How well do first-principles methods describe Tl2Au4S3 (Pmmn)?

Volume
- expt.: 23.30 Å³/atom (diffraction)
- calculated, HSE: 25.71 Å³/atom
- calculated, r²SCAN: 24.62 Å³/atom